Computed values

At the PET-OMat-S (machine-learned potential) level, LiBiS2 (R-3m) shows a VRH shear modulus G of 22.75 GPa, a VRH Young's modulus of 58.09 GPa, a C11 of 86.32 GPa, a C12 of 31.43 GPa, a C13 of 23.65 GPa and a C33 of 65.50 GPa.
At the GW (G0W0@PBE) level, cubic BaSnO3 (Pm-3m) shows a theoretical smallest valence-to-conduction band gap at the same k-point of 1.860 eV. When it is measured, the smallest direct gap is 3.5 eV (single crystal, onset of direct absorption, approximate, ellipsometry).
According to r2SCAN, ThCu2Sn2 (P4/nmm, no. 129) (+2% (001) biaxial strain) has a unit-cell parameter a of 4.530 Å, a c lattice constant of 10.27 Å, a theoretical density of 9.403 g/cc, a mean distance to the closest neighbouring atom of 2.710 Å, a smallest first-neighbour distance of thorium of 3.322 Å and a longest Th–neighbour distance in the first coordination sphere of 3.527 Å.
According to PBE+D3(BJ), Hf3V2S2Se8 (P3m1, no. 156) has a volume of 21.6 Å3/atom.
At the PBE level, Fe2Co2PtNi (Amm2) (-2% biaxial strain in the (001) plane) shows a longest Pt–neighbour distance in the first coordination sphere of 3.173 Å and a strain component in the direction normal to (001) of 3.570 %.
At the PBEsol level, rutile-type IrO2 (+1.5% equibiaxial strain in (001), other strain components zero) (remark: without LO-TO splitting) shows a highest optical phonon frequency at Γ of 714 1/cm. As measured, unstrained IrO2 (rutile, P42/mnm) has a highest zone-centre phonon of 752 cm⁻¹ (Raman scattering).
At the r2SCAN level, HfTiSiGe (Pm) (-1% biaxial strain in the (001) plane) shows a density of states within about 0.2 eV of the Fermi energy of 0.333 states/eV per atom, a ΔE vs. the undeformed cell of 2.697 meV atom⁻¹ and an average of the two in-plane principal stresses (tension taken as positive) of -2.635 GPa.
At the WC level, GaAlNP (R3m, no. 160) shows a volume of 15.3 Å3/atom.
According to PBEsol, Cd3Al2Si3C2 (P-6m2) (at 3 GPa) has a density of states within about 0.2 eV of the Fermi energy of 0.401 states/eV per atom.
At the LAK level, CsW2O6 (Fd-3m, no. 227) (remark: doubtful: it includes the strain energy of another functional's geometry) shows a heat of formation of -2.41 eV/atom.
According to B3LYP, Sc3AlN4 (P-43m) has a theoretical energy gap of 4.10 eV.
At the r²SCAN+rVV10 level, LuScTa2O8 (C2) (-3% biaxial strain in the (001) plane, other dimensions held) shows a theoretical smallest valence-to-conduction band gap at the same k-point of 4.367 eV.